DFT results

According to r2SCAN, the Ag-Al compound AgAl7 (P4/mmm, #123) has a volume per atom of 16.1 Å3/atom.

At the r2SCAN level, Sc3CoAl3Ge2 (P-62m) (+1% biaxial strain in the (10-10) plane) (remark: without LO-TO splitting) shows a top zone-centre optical mode of 386 cm-1.

At the rVV10 level, tungsten molybdenum telluride (WMo3Te8) (Imm2, #44) (biaxially strained by +1.5% in the (010) plane) shows a lowest zone-center optical phonon frequency (negative if imaginary) of 22.06 cm-1.

According to r2SCAN, Cd5Se3Te2 (Imm2, #44) (biaxially strained by +1.6% in the (010) plane) (remark: without LO-TO splitting) has a top zone-centre optical mode of 185 cm-1.

According to HSE12s, Li3SbTe4 (I-42m, #121) has a computed band gap Eg of 1.52 eV.

At the HSE06 level, AlB3N3As (Pm, #6) shows a density of states within about 0.2 eV of the Fermi energy of 0.104 states/eV per atom.

According to LDA, potassium aluminum selenide (KAlSe2) (I-42d, #122) has a formation energy from the elements of -1.11 eV atom⁻¹.

According to HSE06+D3(BJ), LaBr2 (R3m) (+2.4% biaxial strain in the (0001) plane, other dimensions held) (remark: doubtful: the average over energy may be far from the value at the Fermi level itself, and can even change the other way) has a density of states within about 0.2 eV of the Fermi energy of 1.273 states/eV per atom.

At the r2SCAN level, Lu2BiAsO8 (C2, #5) (biaxially strained by +2.4% in the (001) plane) (remark: doubtful: the cells may differ in a second way, such as a distortion that only some of them made, so their differences needn't come from the stated change) shows an E_strained − E_unstrained of 6.354 meV atom⁻¹ and a mean biaxial stress (tension positive) of 4.436 GPa.

At the optB88-vdW level, the Y-Pd-Al-Ga compound YPd2AlGa2 (P-3m1, #164) (fixed YPd2ZnGa2 cell) shows a density of states within about 0.2 eV of the Fermi energy of 0.465 states/eV per atom.

At the HSE06 level, NiAs-type BaO shows a volume per atom of 20.4 Å3/atom.

At the PBEsol level, rock-salt ScP shows a volume per atom of 18.1 Å3/atom. Experiment gives ScP (Fm-3m) a volume of 18.74 Å³/atom (diffraction).